Formula	Space group	System	measured	Theory	Result
Li5TiNAs2	P4/mmm, No. 123	-	-	DFT-PBEsol	E_form -0.76 eV atom⁻¹
Ta2O5	C2/m	-	Ta2O5 (phase not stated): density 8.2 g/cm³ (printed as specific gravity)	DFT-PBEsol	crystallographic density Dx 7.583 g/cm3; average nearest-neighbor distance 1.929 Å; lattice constant a 13.01 Å; b lattice parameter 3.845 Å; unit cell dimension c 3.868 Å; ∠(a, c) of the conventional cell 90.11 deg
monoclinic Ga2O3	-	under biaxial strain of +1% in the (001) plane	unstrained Ga2O3 (C2/m): volume 10.44 Å³/atom (273 K, diffraction)	GFN1-xTB (tight binding)	mean atomic volume 11.3 A^3/atom
NbWS2Se2	P3m1, No. 156	under biaxial strain of -0.8% in the (0001) plane	-	PBE+D3(BJ)	out-of-plane strain normal to (0001) 0.204 %
TaWS2Se2	-	two-dimensional crystal, uniaxial strain of +0.8% in the sheet plane, transverse to the shortest primitive vector	-	PBE+SOC	electronic density of states near the Fermi level (within about 0.2 eV) 0.456 states/eV per atom
RuCoPdNi	Pmmm, No. 47	under biaxial strain of -1.5% in the (001) plane	-	DFT-PBE	electronic density of states near the Fermi level (within about 0.2 eV) 1.343 states/eV per atom; spin polarization P close to the Fermi level -11.92 %; maximum site-projected spin moment 1.779 μB; ΔE vs. the undeformed cell 5.837 meV atom⁻¹; average in-plane stress (σxx + σyy)/2 (tensile > 0) -4.686 GPa
In2AlGaS6	P1	-	-	MACE-MPA-0 (machine-learned potential)	mean atomic volume 25.5 A^3/atom
wurtzite BAs	P63mc	-	BAs (zinc blende, F-43m): smallest direct gap 4.12 eV (300 K, spectroscopic ellipsometry)	GW (G₀W₀@LDA)	calculated Eg (direct) 2.815 eV